Calculated properties

[MACE-MPA-0 (machine-learned potential)] MnO6ReSr2 (Fm-3m), external pressure of 8 GPa: cell volume per atom = 12.7 Å³/atom
[r²SCAN] Lu4CuIn3 (P4/mmm): cell volume per atom = 23.3 Å³/atom
[AM05] As2Mg4PRb (P4/mmm): cell volume per atom = 25.6 Å³/atom
[rVV10] C6H4S4 (P2_1/c), external pressure of 6 GPa: cell volume per atom = 11.1 Å³/atom; vs experiment: C6H4S4 (P21/c) at ambient pressure: volume 13.96 Å³/atom (150 K, diffraction)
[r²SCAN] CCdTi2 (R-3m): cell volume per atom = 14.9 Å³/atom
[r²SCAN] ordered Mg0.5Zn0.25Hg0.25Se (Cm), uniaxial [100] strain of +1%: cell volume per atom = 26.2 Å³/atom
[PET-OMat-S+D3(BJ) (machine-learned potential)] Mg3Se5TeZn3 (P3m1): cell volume per atom = 25.2 Å³/atom
[r2SCAN+D4] C26H16O2 (P2_1/c), external pressure of 1 GPa: cell volume per atom = 9.0 Å³/atom; vs experiment: C26H16O2 (P21/c) at ambient pressure: volume 10.26 Å³/atom (296 K, diffraction)